Calculated properties

Task: estimate the rVV10 result for C$_{22}$H$_{12}$S$_2$ [P2$_1$] (P = 6 GPa).
Answer: volume 8.4 Å³ per atom
Experimentally, C22H12S2 (P21) at ambient pressure has a volume of 10.66 Å³/atom (293 K, diffraction).